BaZrTeO$_6$ [P312]; r2SCAN+rVV10; average volume per atom 16.0 Å³/atom
HfTa3C2 [P-3m1]; r2SCAN meta-GGA; elongation of the Wulff polyhedron 1; flatness of the equilibrium crystal shape 1.03; percentage area of the main crystallographic form in the equilibrium habit 72 %; weighted surface energy of the Wulff shape 2.602 J m⁻²; E$_{form}$ (5 nm NP) -0.374 eV atom⁻¹; ECS sphericity 0.88
VMoSi$_4$ [P2]; r2SCAN meta-GGA; bulk modulus K 205 GPa
Mo$_7$SeF$_{48}$ [Im$\bar{3}$m]; HSE06+D3; ΔE$_f$ -2.35 eV atom⁻¹
Nb$_2$(PO$_4$)$_3$ [R$\bar{3}$c]; r2SCAN+rVV10; density 3.24 g/cm3; decomposition energy (negative if stable) -9 meV/atom; cohesion energy 6.05 eV atom⁻¹; electronic density of states at the Fermi level N(E$_F$) 0.17 per eV per atom
LaSn [Cmcm], without spin polarization; r2SCAN meta-GGA; ΔE$_f$ -0.92 eV atom⁻¹
(10$\bar{3}$)-oriented Ni$_4$Ge$_3$Si surface [P2$_1$/m], without spin polarization; r2SCAN meta-GGA; WF 4.68 eV
CaPd$_2$Ag [I4/mmm]; r2SCAN meta-GGA; density 8.36 g/cm3; decomposition energy (negative if stable) 70 meV/atom; cohesion energy 3.76 eV atom⁻¹; electronic density of states at the Fermi level N(E$_F$) 0.32 per eV per atom
(31$\bar{1}$)-oriented Ti$_5$N$_2$ surface [C2/c]; r2SCAN meta-GGA; WF 3.05 eV
UNi4Zn [F-43m]; r2SCAN meta-GGA; ΔE$_f$ -0.26 eV atom⁻¹
LiMgGa$_4$ [P$\bar{3}$m1]; r2SCAN meta-GGA; average volume per atom 17.9 Å³/atom
Mn$_2$O$_3$ [Ibca]; r2SCAN meta-GGA; maximum magnetic moment on an individual atom 3.29 Bohr magnetons; J$_s$ 0.00 T; lowest energy among non-FM spin configurations, referenced to FM -2.2 meV per magnetic atom; vs experiment: Mn2O3 (Pbca): ordered moment 3.1 μB (for Mn, 2 K, neutron powder diffraction)
Al2(CN2)3 [R-3c]; r2SCAN meta-GGA; electronic contribution to the dielectric constant from r2SCAN 3.58
Hf$_4$Zr$_3$B$_2$C$_4$N$_2$ [C2/m], without spin polarization; r2SCAN meta-GGA; ΔE$_f$ -0.68 eV atom⁻¹
RhPd$_{23}$Sb$_{12}$Te$_{12}$ [R3]; r2SCAN meta-GGA; ΔE$_f$ -0.40 eV atom⁻¹
K2Nb3Se6 [Amm2]; r2SCAN meta-GGA; density 5.10 g/cm3; decomposition energy (negative if stable) 6 meV/atom; cohesion energy 4.50 eV atom⁻¹; electronic density of states at the Fermi level N(E$_F$) 0.42 per eV per atom